First-principles data

tetragonal HfO₂, +4.5% biaxial strain parallel to (001), zero out-of-plane strain | PBE | CBM effective mass 0.77 mₑ
nickel oxide (NiO) (R-3m) | PET-OMat-S (machine-learned potential) | V/N 9.4 Å³ per atom [experimental value: NiO (Fm-3m): volume = 9.11 Å³/atom (diffraction)]
ordered Sn₀.₁Si₀.₄Ge₀.₅ (Cm), uniaxial strain ε = +3% along [001] | PBE | cell parameter a 13.44 Å | lattice parameter b 4.020 Å | c lattice constant 10.19 Å | theoretical density 4.147 g/cm³ | average nearest-neighbor distance 2.456 Å | minimum distance from Si to its nearest neighbors 2.418 Å
LaCu₂ intermetallic (P6/mmm) | PBEsol | E_form -0.17 eV/atom